Simulation summary

According to r²SCAN, HfZrN (Cmmm, No. 65) has a density of states N(E) averaged over approximately EF ± 0.2 eV of 0.409 states/eV per atom, a polarization-averaged intraband plasma energy of 4.061 eV and a ρ × λ (directional average) of 15.07 10⁻¹⁶ Ω m².
According to HSE12, B2 TiRu (Pm-3m, No. 221) has a density of states N(E) averaged over approximately EF ± 0.2 eV of 0.123 states/eV per atom.
At the PBEsol level, CsZn4P2As (P4/mmm, No. 123) (lattice fixed to that of CsCd4P2As) shows a density of states N(E) averaged over approximately EF ± 0.2 eV of 0.176 states/eV per atom.
At the HSEsol level, L1₂-ordered Pt3Ag (remark: doubtful) shows a density of states N(E) averaged over approximately EF ± 0.2 eV of 0.624 states/eV per atom.
At the r2SCAN-L level, 4H-Ag (P6_3/mmc, No. 194) (-2% (0001) biaxial strain) shows a density of states N(E) averaged over approximately EF ± 0.2 eV of 0.276 states/eV per atom, a mean Fermi speed of 13.84 10⁵ m/s and an avg. in-plane stress (+ = tension) of -3.558 GPa.
At the LAK level, Hf3B4 (Immm, No. 71) shows a density of states N(E) averaged over approximately EF ± 0.2 eV of 0.252 states/eV per atom.
According to r²SCAN, MgTaN2 (R-3m) has a density of states N(E) averaged over approximately EF ± 0.2 eV of 0.254 states/eV per atom and a mean Fermi speed of 6.868 10⁵ m/s.
According to HSE06, Lu2Pt2Al (Immm, No. 71) (lattice fixed to that of Lu2Ni2Al) has a density of states N(E) averaged over approximately EF ± 0.2 eV of 0.400 states/eV per atom.
At the BEEF-vdW level, LaAgGa2Al (I-4m2, No. 119) shows a density of states N(E) averaged over approximately EF ± 0.2 eV of 0.272 states/eV per atom.
At the r2SCAN+D3(BJ) level, ZrTiVS6 (P3m1, No. 156) (lattice fixed to that of ZrTiSnS6) shows a density of states N(E) averaged over approximately EF ± 0.2 eV of 0.327 states/eV per atom, a spin polarization near EF of 89.77 % and a maximum local spin moment of 1.361 Bohr magnetons.
According to r2SCAN+rVV10, Hf3Se (Cmcm, No. 63) has a density of states N(E) averaged over approximately EF ± 0.2 eV of 0.556 states/eV per atom.
According to LDA, CeCoIrGe2 (I-4m2) has a density of states N(E) averaged over approximately EF ± 0.2 eV of 1.992 states/eV per atom, a spin polarization near EF of 37.94 % and a maximum local spin moment of 0.266 Bohr magnetons.
According to r²SCAN, HgGa7 (Fm-3m, No. 225) has a density of states N(E) averaged over approximately EF ± 0.2 eV of 0.363 states/eV per atom.
According to r²SCAN, PtPd3 (P-6m2, No. 187) has a density of states N(E) averaged over approximately EF ± 0.2 eV of 2.041 states/eV per atom, a mean Fermi speed of 2.635 10⁵ m/s, a polarization-averaged intraband plasma energy of 6.373 eV, a free-carrier plasma energy in the ab plane of 6.914 eV, a ħω_p,c of 5.122 eV and a ρ × λ (directional average) of 4.887 10⁻¹⁶ Ω m².
According to LDA, Ca2AgSn (Fm-3m, No. 225) has a density of states N(E) averaged over approximately EF ± 0.2 eV of 0.442 states/eV per atom and a mean Fermi speed of 5.765 10⁵ m/s.
According to PBEsol, Ge5Si2C (P3m1, No. 156) (-0.75% [11-20] uniaxial strain) has a density of states N(E) averaged over approximately EF ± 0.2 eV of 0.094 states/eV per atom, a strain energy per atom of 0.449 meV per atom and a uniaxial tensile stress (negative in compression) of -0.984 GPa.
According to PBEsol, ZrPd3Au2 (Cmmm) has a density of states N(E) averaged over approximately EF ± 0.2 eV of 0.358 states/eV per atom.
At the mBEEF level, ScIr3 (Pm-3m, No. 221) (lattice fixed to that of TiIr3) shows a density of states N(E) averaged over approximately EF ± 0.2 eV of 0.923 states/eV per atom and a mean Fermi speed of 4.381 10⁵ m/s.
At the TM level, TaZrCGe (P-6m2, No. 187) shows a density of states N(E) averaged over approximately EF ± 0.2 eV of 0.525 states/eV per atom.
At the AM05 level, Ta3Sb (Pm-3n, No. 223) shows a density of states N(E) averaged over approximately EF ± 0.2 eV of 0.404 states/eV per atom.
At the LDA level, TiCuGe (P-62m, No. 189) shows a density of states N(E) averaged over approximately EF ± 0.2 eV of 0.848 states/eV per atom.
At the MGGAC level, BaHgAsH (P4/nmm) shows a density of states N(E) averaged over approximately EF ± 0.2 eV of 0.058 states/eV per atom.
According to PBEsol, cubic ZrN has a density of states N(E) averaged over approximately EF ± 0.2 eV of 0.327 states/eV per atom, a mean Fermi speed of 10.32 10⁵ m/s, a polarization-averaged intraband plasma energy of 8.906 eV and a ρ × λ (directional average) of 6.609 10⁻¹⁶ Ω m². In the lab, ZrN (Fm-3m) shows a plasma energy of 7.35 eV (film, 295 K, Drude-Lorentz fit to published optical spectra).
At the LAK level, VSe (P-6m2, No. 187) shows a density of states N(E) averaged over approximately EF ± 0.2 eV of 0.888 states/eV per atom and a mean Fermi speed of 2.961 10⁵ m/s.
According to PBEsol+SOC, GeSiC (P3m1) (at 3 GPa) has a density of states N(E) averaged over approximately EF ± 0.2 eV of 0.193 states/eV per atom.
At the r²SCAN level, KTlSi (P-6m2, No. 187) shows a density of states N(E) averaged over approximately EF ± 0.2 eV of 0.076 states/eV per atom.
According to HSE06, AgIn (P-1, No. 2) has a density of states N(E) averaged over approximately EF ± 0.2 eV of 0.217 states/eV per atom.
According to r²SCAN, CoPd5 (P-62m) (+2.25% biaxial strain in the (10-10) plane) (remark: doubtful: the cell isn't fully relaxed) has a density of states N(E) averaged over approximately EF ± 0.2 eV of 1.031 states/eV per atom, a spin polarization near EF of -63.20 %, a maximum local spin moment of 2.447 Bohr magnetons, a strain energy per atom of 9.015 meV per atom and an avg. in-plane stress (+ = tension) of 5.741 GPa.
At the r²SCAN level, Sc4ZrO4 (I4/m) (on the lattice of Sc4ZrN4) shows a density of states N(E) averaged over approximately EF ± 0.2 eV of 0.508 states/eV per atom.
At the MS-B86bl level, InS (F-43m) shows a density of states N(E) averaged over approximately EF ± 0.2 eV of 0.578 states/eV per atom and a mean Fermi speed of 4.636 10⁵ m/s.
According to WC, AuPd2Sn (P3m1, No. 156) (lattice fixed to that of AuAg2Sn) has a density of states N(E) averaged over approximately EF ± 0.2 eV of 0.663 states/eV per atom and a mean Fermi speed of 4.328 10⁵ m/s.
According to HSE12, NbW3CN3 (P-6m2, No. 187) has a density of states N(E) averaged over approximately EF ± 0.2 eV of 0.247 states/eV per atom.